Crystal	Symmetry	Case	measured	Theory	Remark	Computed direct band gap [eV]
indium aluminum arsenide (In3Al5As8)	P3m1, trigonal	-	-	DFT-r2SCAN	-	1.098
TiO2 (titanium dioxide)	P3221, trigonal	-	TiO2 (anatase, I41/amd): smallest direct gap 3.5 eV	DFT-PBEsol	-	3.516
AlGa2P2As	P3m1, trigonal	pressure: 4 GPa	-	HSE06@PBE	-	2.565
SnGeSiS6	Cc	at 1 GPa	-	PBE0@PBE	-	3.531
hexagonal cadmium telluride	-	-2% (0001) biaxial strain	CdTe (P63mc): band gap 1.47 eV (film, UV-Vis absorption)	DFT-PBEsol	-	0.679
MgS (magnesium sulfide)	P63mc, hexagonal	+2% (0001) biaxial strain	-	B3LYP	-	4.729
lithium tantalum niobium sulfide (Li2TaNbS6)	R3, rhombohedral	+2% biaxial strain in (0001), no Poisson relaxation	-	optB86b-vdW	-	1.065
W2Mo2S5Se3	P3m1	+2.4% biaxial strain in the (0001) plane	-	DFT (LDA)	doubtful: the gap is so narrow that the bands may be crossed or inverted	0.841
Ge5SiN8	R-3m, rhombohedral	-	-	HSE06@PBE	-	3.252
Au8O3S	P-42m	+1.6% biaxial strain in the (001) plane	-	DFT-PBEsol	-	0.432
Pb2SSe	-	sheet, +4% uniaxial strain along a shortest lattice vector	-	HSEsol	-	1.703
magnesium zinc mercury telluride (MgZnHgTe3)	Imm2, orthorhombic	+2% (001) biaxial strain	-	PBE0@PBE	-	2.003